DFT results

When the point defect v(N)⁰ (4-fold site) in monoclinic PdNi₃N in No. 8 (30-atom cell, μ_i = μ_i(pure element)) is calculated with r2SCAN, the defect formation enthalpy ΔH_f is 0.6 eV.
When the point defect v(Zn)⁰ (next to 3 Se and 1 Te) in trigonal ordered Hg₀.₅Zn₀.₅Se₀.₅Te₀.₅ in No. 156 (32-atom cell, μ_i = μ_i(pure element)) is calculated with MACE-MPA-0+D3(BJ) (machine-learned potential), the defect formation enthalpy ΔH_f is 1.8 eV.
In experiments on USbTe (P4/nmm), a = 4.321, c = 9.063 Å (ZrSiS type). We ran PBEsol on tetragonal USbTe in No. 129 and found that its a-axis length is 4.247 Å, its unit-cell parameter c is 8.825 Å, its crystal density is 10.17 g/cm3, its mean nearest-neighbour (NN) spacing is 3.074 Å and its shortest interatomic distance is 3.003 Å.
When the point defect In(Al) in cubic W₃Al in No. 223 (1/8 substitution) is calculated with BEEF-vdW, the electronic density of states near the Fermi level (within about 0.4 eV) is 0.399 states/eV per atom.
When the point defect Cd(Bi) (site 2 of 2) in trigonal GeBi₄Te₇ in No. 164 (1/12 substitution) is calculated with OFR2 (remark: doubtful: it includes the strain energy of another functional's geometry), the ΔE_sub is 0.4 eV.
We ran HSE06 on hexagonal InAl₂C(10-10) surface in No. 194 (film 13.5 angstroms in thickness) and found that its work function φ is 3.5 eV.
When trigonal Ta₄Al₂CN(11-20) surface in No. 164 (film 7.5 angstroms in thickness) is calculated with PBEsol, the surface energy γ is 2.8 J/m^2.
As measured, undoped MgO (Fm-3m) has a band gap of 7.8 eV. We ran r2SCAN on the point defect Ge(Mg) in rock-salt magnesium oxide (1/27 substitution) and found that its theoretical maximum gap around the Fermi energy is 3.313 eV and its theoretical energy gap between occupied and unoccupied states is 3.313 eV.